Computed values

SrSnS2 in P2_1/c, No. 14, with the lattice vectors of BaSnS2 by r²SCAN => average nearest-neighbor distance ⟨dNN⟩ 2.728 angstrom, average nearest-neighbor distance at the 6-coordinate Sr site 3.147 angstrom
wurtzite copper monochloride in P6_3mc, No. 186 by GGA-PBE => a-axis length 3.819 angstrom, c-axis lattice parameter 6.321 angstrom, crystal density 4.119 g/cm3, average nearest-neighbor distance ⟨dNN⟩ 2.332 angstrom, min. Cu–1NN distance 2.332 angstrom, distance from copper to the furthest atom in its first coordination sphere 2.355 angstrom [expt.: a = 3.91, c = 6.42 Å (high-temperature form, above 412 C); CuCl (nantokite, F-43m): density = 4.136 g/cm³ (synthetic)]
HgCuAs in P4/nmm, at 1.5 GPa by GGA-PBE => a-axis length 3.924 angstrom, c-axis lattice parameter 7.264 angstrom, crystal density 10.07 g/cm3, average nearest-neighbor distance ⟨dNN⟩ 2.496 angstrom
tetragonal strontium titanium trioxide, under biaxial strain of -1% in the (001) plane by GGA-PBE (remark: doubtful) => harmonic average of the effective mass of holes over crystal directions 1.658 m₀
NiCuAl in P3m1, No. 156 by MS2 => N(EF) 0.481 states/eV per atom, average vF 5.381 10⁵ m/s
GaLu3O6 in R3, No. 146, with the lattice vectors of GaSc3O6 by GGA-PBEsol => electron band mass 0.39 m₀
hcp germanium by GGA-PBEsol (remark: doubtful) => average vF 14.65 10⁵ m/s, total energy with respect to the Pm-3m structure 65.80 meV per atom
MoFe in P4/mmm, No. 123 by GGA-PBEsol (remark: doubtful: it includes the strain energy of another functional's geometry) => formation energy per atom 0.17 eV atom⁻¹
alpha-AgF2 in Pbca, +3% biaxial strain in the (001) plane by r2SCAN+D3(BJ) => a-axis length 5.361 angstrom, lattice parameter b 5.815 angstrom, crystal density 5.808 g/cm3, average nearest-neighbor distance ⟨dNN⟩ 2.092 angstrom, min. Ag–1NN distance 2.092 angstrom, distance from silver to the furthest atom in its first coordination sphere 2.117 angstrom [expt.: AgF2 (orthorhombic Pbca): a = 5.568, b = 5.831, c = 5.101 Å (single crystal, single-crystal X-ray diffraction, on the paper's own axes); unstrained AgF2 (orthorhombic, Pbca): density = 5.942 g/cm³]
rock-salt InN in Fm-3m, on the lattice of ZrN by BLYP => bulk modulus B 196 GPa [expt.: unstrained InN (rocksalt, Fm-3m): bulk modulus = 170 GPa]
GeIn2S2Te2 in I-4m2, No. 119, with the lattice vectors of GeBi2S2Te2 by GGA-PBEsol (remark: doubtful) => electronic density of states near the Fermi level (within about 0.2 eV) 0.352 states/eV per atom
Ga4P2AsSb in Pm, No. 6 by PET-OMat-S+D3(BJ) (machine-learned potential) => mean atomic volume 22.9 Å^3/atom